At the GGA-PBEsol level, cubic perovskite strontium titanium trioxide (uniaxial [110] strain of -2%) shows an effective mass of electrons of 0.53 m0. Measurements on SrTiO3 (Pm-3m) find an electron mass of 1.8 mₑ (roughly, a density-of-states mass, at light doping, below 9 K, from the electronic specific heat, on Nb-doped single crystals).

At the GGA-PBE level, Ag6STeI2 (C2) shows an effective mass of electrons of 0.09 m0.

According to rev-vdW-DF2, Ge4SSe2Te (Pm, monoclinic) (uniaxial [001] strain of +3%) has an effective mass of electrons of 0.26 m0.

At the PBE+D3(BJ) level, germanium(IV) selenide (Ibam, orthorhombic) (lattice fixed to that of SiSe2) shows an effective mass of electrons of 0.39 m0.

According to r²SCAN+rVV10, lead(II) zirconate (P4mm, tetragonal) has an effective mass of electrons of 0.33 m0.

At the GGA-PBEsol level, ZrSi5C6 (P3m1, trigonal) shows an effective mass of electrons of 0.77 m0.

At the TPSS level, Cd6SeSTe4 (P3) shows an effective mass of electrons of 0.08 m0.

According to GGA-PBEsol, a nanosheet of SnZrS4 (remark: doubtful: the gap is so narrow that the bands may be inverted) has an effective mass of electrons of 0.37 m0.